Calculated properties

PBEsol run on Cd1 Hg1 Se1 Te1(11-20) slab [R3m], thickness t = 6.7 Å finished: EA = 4.34 eV
optB88-vdW run on δ-titanium(II) hydride(111) slab, thickness t = 12.8 Å finished: N(E) within ~0.2 eV of E_F = 0.723 states/eV per atom
optB88-vdW run on Cu2 Ni1 Pt1(010) slab [C2/m], thickness t = 7.9 Å finished: workfunction = 4.77 eV
PBE run on MgZn3O4 [P-43m], neutral Cu interstitial, 32-atom cell, from the pure elements (remark: doubtful) finished: formation enthalpy = 3.21 eV
r2SCAN run on B2 TiRu(110) slab [Pm-3m], thickness t = 12.9 Å finished: N(E) within ~0.2 eV of E_F = 0.569 states/eV per atom
LDA run on vacancy-ordered double perovskite cesium chlorostannate(111) slab, thickness t = 12.4 Å finished: ionization potential = 6.98 eV
MACE-MPA-0 (machine-learned potential) run on Mo1 W5 [Cmmm] finished: heat of formation = 0.00 eV/atom
PBEsol run on As1 Nb1 Si1 [P4/nmm], aluminum substituting for arsenic (Al(As)), substitution level 1/8 finished: N(E) within ~0.4 eV of E_F = 0.258 states/eV per atom
PBEsol run on Al3 Cu1 Ni1 Pt1 [I4/mmm], neutral copper vacancy (V(Cu)), supercell size: 24 atoms, reference: pure elements finished: formation enthalpy = 0.13 eV
PBE+D3(BJ) run on magnesium germanium nitride(11-20) slab [P3m1], thickness t = 8.1 Å finished: EA = 3.98 eV
PBEsol run on Al1 Mg1(10-10) slab [R-3m], thickness t = 14.0 Å finished: E_surf = 0.87 J/m2
HSE06@PBE run on ordered GaTe0.5Se0.5 [R3m], atomically thin sheet, thickness 1 layer finished: computed smallest valence-to-conduction band gap at the same k-point = 1.928 eV [observed: GaTe0.5Se0.5 (alloy, monoclinic, C2/m): band gap = 1.8 eV (nanostructure, photoluminescence)]
PBE+D3(BJ) run on Al3 As1 P2 [Imm2] finished: computed smallest valence-to-conduction band gap at the same k-point = 1.582 eV
PBEsol run on orthorhombic NaO4Cl(001) slab, thickness t = 7.1 Å finished: mean distance to the closest neighbouring atom = 1.605 angstrom, height difference between the highest and lowest nuclei in the film = 5.991 angstrom, shortest interatomic distance = 1.443 angstrom
revPBE run on VSnH [P-6m2], (11-20) surface, 8.1 Å film finished: N(E) within ~0.2 eV of E_F = 0.743 states/eV per atom
PBE run on ordered Sc0.5Al0.5N [P4/mmm] finished: mean atomic volume = 10.2 Å³/atom